Formula & Space group & System & experiment & Functional & Remark & Computed minimum vertical band gap [eV] \\
\hline
tetragonal NaBa2LaTi4O12 & P4/mmm & - & - & PBE0 & - & 3.973 \\
cubic NaAg3I4 & P-43m & +0.75% isotropic strain within the (001) plane & - & HSE06@PBE & - & 2.871 \\
monoclinic Ga3P2As & Cc & -1% isotropic strain within the (001) plane & - & DFT-PBEsol & - & 1.415 \\
diamond (carbon) & - & - & smallest direct gap 7.3 eV (diamond) & GW (G0W0@PBE) & - & 7.391 \\
AgInS2 & Pna21 & - & band gap 1.98 eV (300 K, polarized electroreflectance) & DFT-PBEsol & - & 0.391 \\
tetragonal Pb2SnZrS2O4 & I4/m & - & - & HSE06@PBE & - & 1.669 \\
trigonal ordered In0.5Ga0.5N & P3m1 & - & In0.5Ga0.5N (alloy, wurtzite, P63mc): band gap 1.75 eV (film, 295 K, optical absorption) & DFT (LDA) & doubtful: the gap is so narrow that the bands may be crossed or inverted & 0.067 \\
monoclinic Si2GeO6 & C2 & - & - & GW (G0W0@PBE) & - & 8.161 \\
ordered Mo0.25W0.75Se1.5Te0.5 & - & nanosheet, in-plane uniaxial ε = +1%, ⊥ shortest lattice translation & - & DFT-PBE & - & 1.390 \\
LiAlBiNbO6 & Pm & - & - & HSE06@PBE & - & 4.787 \\
monoclinic ordered Sn0.5Ge0.5Se0.5Te0.25S0.25 & Pm & - & - & rVV10 & - & 0.713 \\
trigonal Ga2AlN3 & P3m1 & +1.5% isotropic strain within the (0001) plane & Ga2AlN3 (alloy, P63mc): band gap 4.09 eV (film, photoluminescence peak) & HSE06@PBE & - & 3.584 \\
tetragonal lanthanum copper oxysulfide & P4/nmm & uniaxially strained by +1.5% along [110] & unstrained LaCuOS (ZrCuSiAs type, P4/nmm): band gap 3.1 eV & WC & - & 1.538 \\
CsLi3S2 & P-3m1 & - & - & DFT-HSE06 & - & 3.772 \\
tetragonal CaCu2O2 & I4_1/amd & +1% isotropic strain within the (001) plane & - & DFT-PBEsol & - & 1.439 \\
rhombohedral Li7TaO6 & R3 & - & - & DFT-PBE & - & 4.801 \\
CsKCl2 & R-3m & at 4 GPa & - & HSE06@PBE & - & 6.761 \\
gallium monosulfide & - & nanosheet & - & HSE06@PBE & - & 3.730 \\
rhombohedral ordered Mg0.5Zn0.5Se & R3m & uniaxially strained by +1.5% along [11-20] & - & HSE06@PBE & - & 2.569 \\
cubic ordered Al0.75Ga0.25P & P-43m & - & - & HSE06@PBE & - & 2.314 \\
monoclinic ordered Ge0.75Si0.25O2 & P2/m & -1% isotropic strain within the (100) plane & - & HSE06@PBE & - & 4.444 \\
Cd4SSeTe2 & R3m & - & - & mBJ & - & 1.235 \\
rhombohedral magnesium gallium oxide & R3m & - & - & DFT-PBE & - & 2.328 \\
monoclinic HfMoO5 & C2 & - & - & DFT-r2SCAN & - & 2.238 \\
monoclinic Au3Cu5O4 & C2 & - & - & DFT-PBEsol & - & 0.302 \\
tetragonal Ba3Sc2O6 & I4/mmm & - & - & DFT-PBEsol & - & 2.079 \\
tetragonal ordered Sc0.6In0.4N & I4/mmm & (001) plane strained biaxially by +3%, remaining dimensions unchanged & - & DFT-PBE & - & 0.625 \\
cubic cesium titanium(IV) chloride & Fm-3m & in the unit cell of Cs2ZrCl6 & - & DFT-PBEsol & - & 2.285 \\
brownmillerite-type Sr2In2O5 & - & uniaxially strained by -0.8% along [100] & - & DFT-r2SCAN & - & 1.478 \\
rock-salt NaF & Fm-3m & - & band gap 11.5 eV & DFT-PBE & - & 6.021 \\
Sc2GaN3 & I4/mmm & -3.6% uniaxial strain along [001] & - & GW (G0W0@PBEsol) & - & 1.476 \\
Na6LiAgS4 & C2/m & -2% biaxial strain in the (010) plane & - & HSE06@PBE & - & 3.698 \\